Computed values

Calculations on Mo2ZrCN2 (P3m1) with LDA (VWN) yield a calculated bandgap of 0.00 eV.
Calculations on In1 La1 Se2 (Pmn21, orthorhombic) with HSE06 yield a softest optical mode frequency at q = 0 (negative if unstable) of 39.65 1/cm.
Calculations on Ca1 I1 O6 Tl1 (P312, trigonal) with r²SCAN yield a unit-cell edge length a of 5.474 Å, a length of lattice vector c of 4.896 Å, a D_calc of 6.107 g/cm³ and a mean nearest-neighbor separation of 1.988 Å.
With PBEsol, we obtain for Cs1 O2 Tl1 (R-3m, rhombohedral) (ε_biax = -2.25% in the (0001) plane) an atomic volume of 17.5 A^3/atom.
With SevenNet-0 (machine-learned potential), we obtain for NiAuSn (I4/mmm) (-0.75% uniaxial strain along [100]) a softest optical mode frequency at q = 0 (negative if unstable) of 34.88 1/cm.
With PBEsol, we obtain for C1 Ge1 Y3 (Pm-3m, cubic) an atomic volume of 21.6 A^3/atom.
Calculations on Mo1 Ta7 (Cmmm, orthorhombic) with HSE06 yield a DOS within ~0.2 eV of E_F of 0.975 states/eV per atom.
Calculations on ordered CdSe0.6Te0.4 (Imm2, orthorhombic) with GW (G0W0@r²SCAN) yield a calculated direct gap E_g,dir of 1.295 eV. When CdSe0.6Te0.4 (hexagonal, P63mc) is measured, the band gap is 1.55 eV (film, optical absorption).